{"formula": "tetragonal UNI", "sg": "P4/nmm", "case": "2D slab, 1 monolayer", "xc": "BEEF-vdW", "net magnetic moment [μB/atom]": 0.67}
{"formula": "monoclinic Cu5Ni6Ta", "sg": "P2/m", "case": "Ta_{Cu}^0 (next to 3 Cu, 8 Ni and 1 Ta), 24-atom supercell, elemental reference states", "xc": "PET-OMat-S (machine-learned potential)", "formation energy [eV]": -0.61}
{"formula": "orthorhombic MoTiW2Se8", "sg": "Pmm2", "case": "W_{i}^0, cell size N_atoms = 24", "xc": "optB88-vdW", "remark": "doubtful: the cells may differ in a second way, such as a distortion that only some of them made, so their differences needn't come from the stated change", "density of states within about 0.4 eV of the Fermi level [states/eV per atom]": 0.401}
{"formula": "rhombohedral ordered Mg0.2Zn0.8S0.8Te0.2", "sg": "R3m", "case": "As_{S} (site 3 of 4), 1/16 substitution", "xc": "GAM", "remark": "doubtful", "net spin moment of the cell [μB]": 0.361, "largest spin moment on one atom [μB]": 0.035}
{"formula": "cubic GaMn2W", "sg": "Fm-3m", "case": "(110) facet, d_slab = 4.1 Å", "xc": "DFT (PBEsol)", "net magnetic moment [μB/atom]": 0.76}
{"formula": "tetragonal CoScBN", "sg": "P4/nmm", "case": "(100) facet, d_slab = 4.9 Å", "xc": "HSE06 hybrid DFT", "remark": "doubtful: it includes the strain energy of another functional's geometry", "surface energy [J/m2]": 2.64}
{"formula": "tetragonal AlZn7Ca2", "sg": "P-4m2", "case": "V_{Zn}^0 (site 3 of 5), 30-atom supercell, elemental reference states", "xc": "HSE06 hybrid DFT", "remark": "doubtful: it includes the strain energy of another functional's geometry", "formation energy [eV]": 1.22}
{"formula": "orthorhombic ordered In0.25Al0.75N", "sg": "Amm2", "case": "Al_{In}^0, 32-atom supercell, elemental reference states", "xc": "DFT-LDA", "remark": "doubtful: it includes the strain energy of another functional's geometry", "formation energy [eV]": -3.37}
{"formula": "orthorhombic ordered Sr0.5Ca0.5Ga2O4", "sg": "Imm2", "case": "F_{i}^0, cell size N_atoms = 28", "xc": "DD-RSH-CAM", "remark": "doubtful", "calculated widest gap near the Fermi level [eV]": 5.356}
{"formula": "Cu2Sb-type manganese aluminum germanide", "case": "Pb_{Ge}, 1/8 substitution", "xc": "PBEsol+DMFT", "largest lasting moment of a d shell in the paramagnet [μB]": 2.277, "largest instantaneous moment of a d shell [μB]": 2.794}
{"formula": "monoclinic ScSbSeTe2", "sg": "C2/m", "xc": "r²SCAN+D3(BJ)+SOC", "remark": "doubtful: it includes the strain energy of another functional's geometry", "formation energy [eV/atom]": -0.93}
{"formula": "YPt2Al", "sg": "P63/mmc", "case": "(11-20) surface, 10.8 Å film", "xc": "r2SCAN meta-GGA", "surface energy [J/m2]": 1.57}
{"formula": "trigonal ordered In0.75Al0.25As", "sg": "P3m1", "case": "(11-20) facet, d_slab = 8.4 Å", "xc": "DFT (PBEsol)", "calculated smallest direct gap [eV]": 1.277}
{"formula": "tetragonal LaNbO4 (lanthanum niobate)", "sg": "I41/a", "case": "Al_{Nb}, 1/8 substitution", "measured": "LaNbO4 (C2/c): optical gap = 4.35 eV (from a fit that allows for excitons, at an unstated temperature, by diffuse reflectance, on a powder)", "xc": "DD-r²SCANH", "remark": "doubtful: the run may have ended in a false, metastable or unconverged electronic or spin state", "calculated widest gap near the Fermi level [eV]": 4.086, "calculated gap between filled and empty levels [eV]": 0.000}
{"formula": "monoclinic ordered CdS0.2Se0.2Te0.6", "sg": "Cm", "case": "V_{Cd}^0 (next to 1 Se and 3 Te), 30-atom supercell, elemental reference states", "xc": "DFT (PBEsol)", "formation energy [eV]": 2.28}
{"formula": "monoclinic Zn4CdMgO6", "sg": "C2/m", "case": "(100) facet, d_slab = 19.5 Å", "xc": "r2SCAN meta-GGA", "electron affinity [eV]": 4.22}
{"formula": "SrCaTe4", "sg": "P4/nbm", "xc": "PET-MAD-S 1.6 (machine-learned potential)", "shear modulus (Hill average) [GPa]": 20.37, "Young's modulus (Hill average) [GPa]": 51.50, "elastic constant C11 [GPa]": 60.29, "elastic constant C12 [GPa]": 42.65, "elastic constant C13 [GPa]": 18.31, "elastic constant C33 [GPa]": 54.88}
{"formula": "Ir5Rh4", "sg": "Immm", "xc": "HISS", "calculated band gap [eV]": 0.00}
{"formula": "CaAg2ZnF8", "sg": "C2/m", "case": "(010) surface, 10.3 Å film", "xc": "DFT (PBEsol)", "surface energy [J/m2]": 0.31}
{"formula": "triclinic Cu2SrBaO3", "sg": "P-1", "xc": "optB88-vdW", "remark": "doubtful: it includes the strain energy of another functional's geometry", "formation energy [eV/atom]": -1.95}
{"formula": "orthorhombic Ru5Fe3Ir", "sg": "Imm2", "xc": "DFT (PBEsol)", "mean distance from Fe to its 12 nearest neighbours [Å]": 2.611}
{"formula": "tetragonal BiSc4Te2Se", "sg": "I4/mmm", "xc": "DFT (PBEsol)", "volume [Å³/atom]": 23.7}
{"formula": "rhombohedral Zr2NaAsTe2", "sg": "R-3m", "case": "Hf_{Zr}, 1/8 substitution", "xc": "MS0", "remark": "doubtful: it includes the strain energy of another functional's geometry", "substitution energy [eV]": 0.46}
{"formula": "orthorhombic AlGaIn4Sb6", "sg": "Pmm2", "case": "Cd_{In} (site 2 of 4), 1/8 substitution", "xc": "DFT-LDA", "density of states within about 0.4 eV of the Fermi level [states/eV per atom]": 0.440}
{"formula": "Cr2Co", "sg": "I4/mmm", "case": "Rh substituting for Co, 1 in 9", "xc": "HSE06 hybrid DFT", "density of states within about 0.4 eV of the Fermi level [states/eV per atom]": 0.483}
{"formula": "L21 AlCo2Ti", "case": "Ta_{Co}, dopant: Ta, 12.5%", "xc": "r2SCAN meta-GGA", "remark": "doubtful", "net spin moment of the cell [μB]": 6.02}
{"formula": "triclinic In2Rb4S5", "sg": "P-1", "case": "Zn_{In} (site 2 of 2), 1/8 substitution", "xc": "r2SCAN meta-GGA", "substitution energy [eV]": 1.48}
{"formula": "rhombohedral TlErSe2", "sg": "R-3m", "case": "(11-20) facet, d_slab = 4.1 Å", "xc": "DFT (PBEsol)", "mean distance to the nearest neighbour [Å]": 2.780, "distance between the film's outermost nuclei [Å]": 2.152, "shortest distance between two atoms [Å]": 2.694}
{"formula": "rhombohedral SnSr2I6", "sg": "R-3m", "xc": "rVV10", "calculated widest gap near the Fermi level [eV]": 1.824, "calculated gap between filled and empty levels [eV]": 1.824}
{"formula": "perovskite copper selenite", "sg": "Pnma", "case": "Te_{Se}, dopant: Te, 25%", "xc": "PBEsol+SOC", "net spin moment of the cell [μB]": 3.986, "largest spin moment on one atom [μB]": 0.580, "largest orbital moment on one atom, in size [μB]": 0.059}
{"formula": "orthorhombic RuCo3Eu2Si4", "sg": "C222", "xc": "DFT (PBEsol)", "mean distance from Co to its 4 nearest neighbours [Å]": 2.271}
{"formula": "B19 PtV", "measured": "PtV (P4/mmm): volume = 14.08 Å³/atom (diffraction)", "xc": "HSEsol", "volume [Å³/atom]": 13.5}